Formula; Symmetry; System; Method; Remark; Result; experiment
GePtTa; P4/nmm; -; LDA (VWN); -; density of states within about 0.2 eV of the Fermi energy 0.675 states/eV per atom; -
MoSSe; P63mc; -; HSE06@PBE; -; computed E_g 1.13 eV; MoSSe (Janus 1H monolayer, P3m1): optical gap = 1.75 eV (monolayer, 77 K, photoluminescence)
Nb2S3Se; P-3m1; P-3m1 order with 5% unlike pairs; PET-OMat-S (machine-learned potential); doubtful: it includes the strain energy of another functional's geometry; enthalpy of formation -0.95 eV per atom; -
NbP (niobium phosphide); P-6m2; -; r2SCAN; -; mean atomic volume 16.0 Å³ per atom; -